Simulation summary

MnCs₂F₆ (space group P3̄m1) (+1% isotropic strain within the (0001) plane) was studied in vdW-DF-cx, where its largest spin moment on one atom equals 2.620 μB. Within DFT-PBEsol, Mn₂PbCl₆ (space group P3̄1m) ([0001] axis strained uniaxially by +2%) is found to have a largest spin moment on one atom of 4.399 μB, a magnetocrystalline anisotropy (positive for an easy axis) of -0.044 meV/atom, a magnetocrystalline anisotropy per volume (positive for an easy axis) of -0.283 MJ/m³, an orbital moment of the most magnetic element of 0.005 μB, an energy relative to the unstrained cell of 0.705 meV/atom and a uniaxial stress, positive in tension of 0.522 GPa. Zr₃MnO₈ (space group R3̄m) was studied in r2SCAN+rVV10, where its largest spin moment on one atom equals 2.985 μB and its median energy of the optical transitions equals 6.532 eV. MnBa₂O₃ (space group P3̄m1) (16 GPa) was studied in DFT-r2SCAN, where its largest spin moment on one atom equals 4.478 μB. Within vdW-DF-cx, α-O (space group C2/m) is found to have a largest spin moment on one atom of 0.809 μB. Within HSE03, PdCo₂CrN (space group P4/mmm) is found to have a largest spin moment on one atom of 3.034 μB. Within DFT-HSE06, VInBaF₆ (space group P3m1) (two-up, one-down spin sequence) is found to have a largest spin moment on one atom of 1.858 μB and an energy relative to the parallel start of -0.006 meV per V atom. V3Ni (space group Pm-3n) (on the lattice of V3Ir) was studied in LDA (VWN) (remark: doubtful), where its largest spin moment on one atom equals 0.000 μB. OsCsBr₆ (space group R3̄m) (1 GPa) was studied in DFT-PBEsol, where its largest spin moment on one atom equals 1.698 μB. Within DFT-HSE06, Sn₄PtIr₃Mn₄ (space group P4̄3m) (uudd state) is found to have a largest spin moment on one atom of 4.179 μB. As measured, CuSO4 (Pnma) has an ordered moment of 1 μB (for Cu, roughly, by neutron diffraction). Within DFT-PBEsol, CuSO4 (space group I-4) is found to have a largest spin moment on one atom of 0.619 μB. Within SCAN+rVV10, CoCrF₆ (space group R3̄) is found to have a largest spin moment on one atom of 3.108 μB. Cr₂CuS₄ (space group Fd3̄m) (relaxed from I41/amd) was studied in HSEsol, where its largest spin moment on one atom equals 3.030 μB. Au₃RuCa₂O₆ (space group C2/m) was studied in DFT-HSE06, where its largest spin moment on one atom equals 2.167 μB. Within rev-vdW-DF2, CuF₃ (space group C2/m) (+1.5% shear, axes [010] and [001]) is found to have a largest spin moment on one atom of 1.029 μB, a median energy of the optical transitions of 2.711 eV, an energy relative to the unstrained cell of 0.078 meV/atom and a shear stress of 0.137 GPa. Measurements on unstrained FeBiO3 (rhombohedrally distorted perovskite, R3c) find an ordered moment of 4.11 μB (single crystal, for Fe). Within r2SCAN+rVV10, tetragonal FeBiO₃ ([110] axis strained uniaxially by -1.2%) is found to have a largest spin moment on one atom of 3.933 μB, an energy relative to the unstrained cell of 1.281 meV/atom and a uniaxial stress, positive in tension of -2.508 GPa.